In experiments on AgPO3 (P21/c), the volume is 13.11 Å³/atom (diffraction). When monoclinic silver metaphosphate (P21/c, No. 14) is calculated with r²SCAN+rVV10, the volume is 13 Å³ per atom.
Measurements on ScAuSi (P-6m2) find a volume of 17.42 Å³/atom (diffraction). When hexagonal ScAuSi (P-6m2, No. 187) is calculated with r2SCAN, the volume is 18 Å³ per atom.
Experimentally, K4P3 (Cmcm) has a volume of 29.86 Å³/atom (diffraction). We ran r²SCAN+rVV10 on orthorhombic K4P3 (Cmcm, No. 63) and found that its volume is 29 Å³ per atom.
When tetragonal La2MgO4 (I4/mmm, No. 139) is calculated with r2SCAN, the volume is 14 Å³ per atom.
We ran r²SCAN+rVV10 on Na3(CN2)(N3) (P-1) and found that its volume is 14 Å³ per atom.
Measurements on LiAlO2 (P41212) find a volume of 10.43 Å³/atom (345 K, diffraction). We ran r²SCAN+rVV10 on LiAlO2 (P4/nmm) and found that its volume is 10 Å³ per atom.
When LaNiAl4 (Cmcm) is calculated with r2SCAN, the volume is 18 Å³ per atom.
Experiment gives Y2O3 (Ia-3) a volume of 14.90 Å³/atom (295 K, diffraction). When A-type yttrium oxide is calculated with r²SCAN+rVV10, the volume is 13 Å³ per atom.
When tetragonal LiPt2In (P4/mmm, No. 123) is calculated with PBEsol, the volume is 15 Å³ per atom.
When orthorhombic Ba(SeH)2 (Pnma, No. 62) is calculated with r²SCAN+rVV10, the volume is 26 Å³ per atom.
When orthorhombic GaAlN2 (Pmn21, No. 31) is calculated with HSE06, the volume is 11 Å³ per atom.
When tetragonal Na2Ag2Br3Cl (P4/mmm, No. 123) is calculated with PBEsol, the volume is 23 Å³ per atom.
Experimentally, OsSb2 (Pnnm) has a volume of 20.95 Å³/atom (diffraction). When tetragonal osmium diantimonide (I4/mcm, No. 140) is calculated with r2SCAN, the volume is 20 Å³ per atom.
When monoclinic LiAc2O2(PO4) (P2/c, No. 13) is calculated with r²SCAN+rVV10, the volume is 14 Å³ per atom.
When trigonal calcium perrhenate (P-3m1, No. 164) is calculated with r2SCAN, the volume is 19 Å³ per atom.
When orthorhombic AcPt (Pnma, No. 62) is calculated with r2SCAN, the volume is 28 Å³ per atom.